DFT results

r²SCAN run on Ni2SnSb (Amm2) (remark: doubtful) finished: density of electronic states g(E) within roughly 0.4 eV on either side of the Fermi level = 0.452 states/eV per atom
r²SCAN run on W5MoN6 (P3m1), +2% biaxial strain in the (0001) plane, other dimensions held finished: density of electronic states g(E) within roughly 0.4 eV on either side of the Fermi level = 0.687 states/eV per atom, elastic strain energy = 17.17 meV per atom, direction-averaged in-plane stress σ_ip (positive for tension) = 11.20 GPa
AM05 run on In2Pt (I4/mcm), on the lattice of In2Cu finished: density of electronic states g(E) within roughly 0.4 eV on either side of the Fermi level = 0.368 states/eV per atom
HSEsol run on ordered Ba0.25Sr0.5Ca0.25MgCoGa2 (I4/mmm) finished: density of electronic states g(E) within roughly 0.4 eV on either side of the Fermi level = 0.425 states/eV per atom
PBEsol run on pyrochlore Y2Ru2O7, -3% biaxial strain in the (001) plane, other dimensions held finished: density of electronic states g(E) within roughly 0.4 eV on either side of the Fermi level = 0.653 states/eV per atom, spin polarisation near the Fermi level = -12.14 %, maximum local spin moment = 0.260 Bohr magnetons [experiment: unstrained Y2Ru2O7 (cubic pyrochlore, Fd-3m): ordered moment = 1.36 μB (for Ru, neutron powder diffraction)]
r²SCAN run on FePd8 (I4/mmm), no spin finished: density of electronic states g(E) within roughly 0.4 eV on either side of the Fermi level = 1.792 states/eV per atom, energy relative to the ferromagnetically initialized state = 2631 meV per Fe atom
r2SCAN+SOC run on ordered CaNbSn0.5Ge0.5 (Cmcm), +1% uniaxial strain along [010] finished: density of electronic states g(E) within roughly 0.4 eV on either side of the Fermi level = 0.606 states/eV per atom
PBEsol run on CaPdGa (P21/c), +1% biaxial strain in the (100) plane finished: density of electronic states g(E) within roughly 0.4 eV on either side of the Fermi level = 0.416 states/eV per atom, elastic strain energy = 1.040 meV per atom, direction-averaged in-plane stress σ_ip (positive for tension) = 0.803 GPa
rev-vdW-DF2 run on HfSnS2Te2 (Imma), -1.2% biaxial strain in the (001) plane finished: density of electronic states g(E) within roughly 0.4 eV on either side of the Fermi level = 0.356 states/eV per atom, elastic strain energy = 1.399 meV per atom, direction-averaged in-plane stress σ_ip (positive for tension) = -0.660 GPa
LAK run on ZrPtGe (Pnma), -0.5% biaxial strain in the (001) plane finished: density of electronic states g(E) within roughly 0.4 eV on either side of the Fermi level = 0.226 states/eV per atom
rVV10 run on Nb4WSe10 (R3m), +3% biaxial strain in the (0001) plane, other dimensions held finished: density of electronic states g(E) within roughly 0.4 eV on either side of the Fermi level = 0.651 states/eV per atom, elastic strain energy = 21.97 meV per atom, direction-averaged in-plane stress σ_ip (positive for tension) = 4.959 GPa
SOGGA run on Pt3Ni4Ge4 (P3m1) finished: density of electronic states g(E) within roughly 0.4 eV on either side of the Fermi level = 0.453 states/eV per atom
HSE06 run on Lu3O8 (P-62m), on the lattice of U3O8 (remark: doubtful: this method may have relaxed the cell to another structure than the given one) finished: density of electronic states g(E) within roughly 0.4 eV on either side of the Fermi level = 0.527 states/eV per atom
LDA run on Pd5AuSn3 (P63/mcm) finished: density of electronic states g(E) within roughly 0.4 eV on either side of the Fermi level = 0.357 states/eV per atom
LDA run on Ag3Mn3VS8 (R-3m), on the lattice of Ag3Mn3VSe8 finished: density of electronic states g(E) within roughly 0.4 eV on either side of the Fermi level = 0.389 states/eV per atom, spin polarisation near the Fermi level = 89.77 %, maximum local spin moment = 4.062 Bohr magnetons
HSE06 run on NbWCo9Cu (R3m) (remark: doubtful: the cell isn't fully relaxed) finished: density of electronic states g(E) within roughly 0.4 eV on either side of the Fermi level = 0.430 states/eV per atom, spin polarisation near the Fermi level = 25.19 %, maximum local spin moment = 2.098 Bohr magnetons
r²SCAN run on HfZrTi2Ni4Si4 (Cm), +0.8% uniaxial strain along [100] finished: density of electronic states g(E) within roughly 0.4 eV on either side of the Fermi level = 0.598 states/eV per atom
r2SCAN+rVV10 run on MgMnCoPt (P-42m), -1% biaxial strain in the (100) plane finished: density of electronic states g(E) within roughly 0.4 eV on either side of the Fermi level = 0.627 states/eV per atom, spin polarisation near the Fermi level = -37.42 %, maximum local spin moment = 3.721 Bohr magnetons
HSE06 run on ScMo2AlIn3 (Cm) finished: density of electronic states g(E) within roughly 0.4 eV on either side of the Fermi level = 0.415 states/eV per atom
PBEsol run on HfTaNb4B8 (C2/m) finished: density of electronic states g(E) within roughly 0.4 eV on either side of the Fermi level = 0.247 states/eV per atom
r²SCAN run on Ir12Co2Ni (I4/m), -0.8% biaxial strain in the (001) plane finished: density of electronic states g(E) within roughly 0.4 eV on either side of the Fermi level = 0.924 states/eV per atom, spin polarisation near the Fermi level = -10.90 %, maximum local spin moment = 1.977 Bohr magnetons
vdW-DF-cx run on Ta4FeP (P4/mcc), +2.4% biaxial strain in the (001) plane finished: density of electronic states g(E) within roughly 0.4 eV on either side of the Fermi level = 0.887 states/eV per atom
vdW-DF-cx run on Fe4Co3NiB4 (Amm2) finished: density of electronic states g(E) within roughly 0.4 eV on either side of the Fermi level = 0.930 states/eV per atom, spin polarisation near the Fermi level = -29.21 %, maximum local spin moment = 1.903 Bohr magnetons
PBEsol run on TiAlO3 (Pnma), +3% biaxial strain in the (001) plane finished: density of electronic states g(E) within roughly 0.4 eV on either side of the Fermi level = 0.432 states/eV per atom, spin polarisation near the Fermi level = 97.53 %, maximum local spin moment = 0.906 Bohr magnetons, elastic strain energy = 20.27 meV per atom, direction-averaged in-plane stress σ_ip (positive for tension) = 11.82 GPa
HSE06 run on Ti2MnPt2CoAl2 (C222), C222 order finished: density of electronic states g(E) within roughly 0.4 eV on either side of the Fermi level = 0.074 states/eV per atom, spin polarisation near the Fermi level = 72.04 %, maximum local spin moment = 1.831 Bohr magnetons
HSE06 run on Cu3AsS4 (Pc) finished: density of electronic states g(E) within roughly 0.4 eV on either side of the Fermi level = 0.440 states/eV per atom
r2SCAN+rVV10 run on Ir4PtNi (Pm) finished: density of electronic states g(E) within roughly 0.4 eV on either side of the Fermi level = 1.245 states/eV per atom, spin polarisation near the Fermi level = -11.71 %, maximum local spin moment = 0.943 Bohr magnetons
HSE06 run on Co9AgCu2 (P-1), P-1 order with 67% unlike pairs finished: density of electronic states g(E) within roughly 0.4 eV on either side of the Fermi level = 0.301 states/eV per atom, spin polarisation near the Fermi level = -32.99 %, maximum local spin moment = 2.117 Bohr magnetons
WC run on ordered Ti1.5Zr0.5BiP (P3m1), P3m1 order with 27% unlike pairs finished: density of electronic states g(E) within roughly 0.4 eV on either side of the Fermi level = 0.529 states/eV per atom
HSE12s run on Al5Te6 (C2/m) finished: density of electronic states g(E) within roughly 0.4 eV on either side of the Fermi level = 0.249 states/eV per atom
r²SCAN run on Cu3ZnAl2 (Imma), -2.4% biaxial strain in the (001) plane finished: density of electronic states g(E) within roughly 0.4 eV on either side of the Fermi level = 0.165 states/eV per atom, direction-averaged in-plane stress σ_ip (positive for tension) = -7.681 GPa
EV93 run on UIrSi (Pnma) finished: density of electronic states g(E) within roughly 0.4 eV on either side of the Fermi level = 1.484 states/eV per atom, spin polarisation near the Fermi level = 49.98 %, maximum local spin moment = 1.388 Bohr magnetons